Calculated properties

We ran LAK on Hf3WO8 (space group C222) and found that its formation energy from the elements is -3.3 eV atom⁻¹.
We ran PBE on In7CCl12 (space group R-3, rhombohedral) and found that its formation energy from the elements is -0.7 eV atom⁻¹.
We ran PBE on Ge3Sn (space group Cm, monoclinic) and found that its formation energy from the elements is 0.1 eV atom⁻¹.
When AlNa2BC2 (space group P-6m2, hexagonal) is calculated with PBE (remark: doubtful: it includes the strain energy of another functional's geometry), the formation energy from the elements is 0.4 eV atom⁻¹.
When YbPbSe2 (space group R-3m) is calculated with PBEsol (remark: doubtful), the formation energy from the elements is -1.3 eV atom⁻¹.
We ran rev-vdW-DF2 on Sn4S4Se3Te (space group Pm, monoclinic) and found that its formation energy from the elements is -0.4 eV atom⁻¹.
We ran LDA on Al2Ga3InN6 (space group Cm, monoclinic) (remark: doubtful: it includes the strain energy of another functional's geometry) and found that its formation energy from the elements is -0.9 eV atom⁻¹.
When GaCoZn4O7 (space group P6_3/mmc, hexagonal) is calculated with PBE+U, the formation energy from the elements is -1.7 eV atom⁻¹.
When InGaSSe (space group R3m) is calculated with LDA, the formation energy from the elements is -0.6 eV atom⁻¹.
When BTaC2 (space group R3m, rhombohedral) is calculated with revPBE (remark: doubtful: it includes the strain energy of another functional's geometry), the formation energy from the elements is 0.5 eV atom⁻¹.
When Mo4SSeTe6 (space group P3m1, trigonal) is calculated with r²SCAN+rVV10, the formation energy from the elements is -0.4 eV atom⁻¹.
When VTaO5 (space group I4mm, tetragonal) is calculated with r2SCAN (remark: doubtful: it includes the strain energy of another functional's geometry), the formation energy from the elements is -2.6 eV atom⁻¹.
When ZnPbSeTe (space group Fmmm, orthorhombic) is calculated with LDA (remark: doubtful: it includes the strain energy of another functional's geometry), the formation energy from the elements is 0.0 eV atom⁻¹.
We ran PBE on CsB2C6 (space group Amm2) and found that its formation energy from the elements is -0.1 eV atom⁻¹.
When InAlN2 (space group Cm, monoclinic) is calculated with MACE-MPA-0 (machine-learned potential), the formation energy from the elements is -0.6 eV atom⁻¹.
When NaMnZr2F11 (space group C2/m) is calculated with PBE+U, the formation energy from the elements is -3.8 eV atom⁻¹.
We ran PBEsol on HfSc2BaO6 (space group R32, rhombohedral) and found that its formation energy from the elements is -3.3 eV atom⁻¹.
We ran r²SCAN+rVV10 on ZrPbLa2O6 (space group R-3, rhombohedral) and found that its formation energy from the elements is -3.2 eV atom⁻¹.
When TiZrPb2O6 (space group P4/mmm, tetragonal) is calculated with LDA (remark: doubtful: it includes the strain energy of another functional's geometry), the formation energy from the elements is -2.8 eV atom⁻¹.
We ran TPSS on MgGeTi2O6 (space group R3) (remark: doubtful: it includes the strain energy of another functional's geometry) and found that its formation energy from the elements is -2.6 eV atom⁻¹.
We ran SCAN on InBNP (space group P3m1, trigonal) and found that its formation energy from the elements is -0.2 eV atom⁻¹.
We ran MACE-MPA-0+D3(BJ) (machine-learned potential) on In2BiLaO6 (space group P-3m1, trigonal) and found that its formation energy from the elements is -2.2 eV atom⁻¹.
When TiBaO2S (space group P4/mmm, tetragonal) is calculated with PBEsol, the formation energy from the elements is -2.5 eV atom⁻¹.
When TaRuN2 (space group P-6) is calculated with LAK (remark: doubtful: it includes the strain energy of another functional's geometry), the formation energy from the elements is -0.4 eV atom⁻¹.
We ran PBEsol on beta-SrBr2 (space group Fm-3m, cubic) and found that its formation energy from the elements is -2.3 eV atom⁻¹. As measured, SrBr2 (P4/n) has a formation enthalpy of -2.47 eV/atom (298 K).
When AgZr (space group P4/mmm, tetragonal) is calculated with PBEsol, the formation energy from the elements is -0.1 eV atom⁻¹.
We ran LDA on ferroelectric TaLiO3 and found that its formation energy from the elements is -3.0 eV atom⁻¹. Experiment gives it a formation enthalpy of -1416 kJ/mol (rhombohedral, powder, 298 K, oxide melt solution calorimetry with thermochemical cycle).
We ran PBE on a sheet of TaSnS2Se2 and found that its formation energy from the elements is -0.6 eV atom⁻¹.
We ran PBE+D3(BJ) on W2In2PC (space group Amm2) and found that its formation energy from the elements is 0.2 eV atom⁻¹.
We ran PBE on AlFe3B (space group Pm-3m, cubic) and found that its formation energy from the elements is -0.1 eV atom⁻¹.
When AlIn2N2Sb (space group Imm2, orthorhombic) is calculated with PBE+D3, the formation energy from the elements is 0.0 eV atom⁻¹.
We ran AM05 on Hf2Ti2ZrN5 (space group R3m, rhombohedral) (remark: doubtful: it includes the strain energy of another functional's geometry) and found that its formation energy from the elements is -2.0 eV atom⁻¹.